Task: estimate the PBEsol result for cubic ordered Al<sub>0.75</sub>Ga<sub>0.25</sub>As (P-43m).
Answer: computed smallest direct gap 1.223 eV
Experiment gives Al0.75Ga0.25As (alloy, F-43m) a smallest direct gap of 2.42 eV (300 K, Schottky barrier photoresponse).

Q: What does SCAN give for wurtzite Si<sub>0.5</sub>Ge<sub>0.5</sub> (+4.5% biaxial (0001) strain at constant perpendicular cell length)?
A: The energy relative to the unstrained cell is 52.39 meV/atom and the mean in-plane stress, positive in tension is 8.411 GPa.

Q: What does PET-OMat-S (machine-learned potential) give for monoclinic ordered In<sub>0.25</sub>Al<sub>0.75</sub>N (Pm) ((001) plane strained biaxially by +1.5%)?
A: The energy relative to the unstrained cell is 5.500 meV/atom and the mean in-plane stress, positive in tension is 4.873 GPa.

Q: What does PET-MAD-S 1.6 (machine-learned potential) give for wurtzite gallium antimonide (P6<sub>3</sub>mc)?
A: The volume is 28.9 Å³ per atom.

Q: What does r²SCAN give for cubic indium monotelluride (Fm-3m) (at p = 2 GPa)?
A: The density of states within about 0.2 eV of the Fermi level is 0.453 states/eV per atom and the mean Fermi velocity is 9.991 10⁵ m/s.

Task: estimate the PET-OMAD-S (machine-learned potential) result for orthorhombic tungsten zirconium tantalum silicide WZr<sub>2</sub>TaSi<sub>4</sub> (Pmmm) (remark: without LO-TO splitting).
Answer: highest zone-center phonon frequency 371 cm⁻¹

Q: What does EAM (force field) give for monoclinic Pt-Ag-Cu compound PtAgCu<sub>3</sub> (Cm)?
A: The lowest optical phonon at the zone centre (negative if imaginary) is 84.88 cm⁻¹.

Q: What does LDA give for cubic Mn-Ni-Pd compound Mn<sub>4</sub>Ni<sub>3</sub>Pd (Im-3m)?
A: The lattice constant a is 5.717 Å, the density is 8.928 g/cm³, the mean distance to the nearest neighbour is 2.475 Å, the shortest distance from Ni to its first shell of neighbours is 2.475 Å and the longest distance from Ni to its first shell of neighbours is 2.475 Å.

Task: estimate the PBE result for orthorhombic Mg<sub>3</sub>Pb<sub>2</sub>S<sub>4</sub>Se (Imm2).
Answer: formation energy -0.98 eV per atom

Q: What does MACE-MPA-0 (machine-learned potential) give for orthorhombic calcium tantalum oxide Ca<sub>2</sub>TaO<sub>4</sub> (Cmce)?
A: The formation energy is -2.97 eV per atom.

Q: What does MACE-MPA-0 (machine-learned potential) give for ZnSc2GeO6 (P-6m2)?
A: The volume is 11.7 Å³ per atom.

Task: estimate the rigid-ion Morse (force field) result for stishovite (silicon dioxide).
Answer: shear modulus (Hill average) 144.5 GPa, Young's modulus (Hill average) 373.0 GPa, elastic constant C11 458.1 GPa, elastic constant C12 127.2 GPa, elastic constant C13 247.6 GPa and elastic constant C33 601.7 GPa
Measurements on SiO2 (P42/mnm) find a shear modulus of 220 GPa (ultrasonic sound velocities), a Young's modulus of 536.2 GPa (single crystal, Hill average of measured single-crystal constants), a C11 of 455 GPa (single crystal, Brillouin scattering), a C12 of 211 GPa (stishovite (rutile structure), 298 K), a C13 of 203 GPa (stishovite (rutile structure), 298 K) and a C33 of 776 GPa (stishovite (rutile structure), 298 K).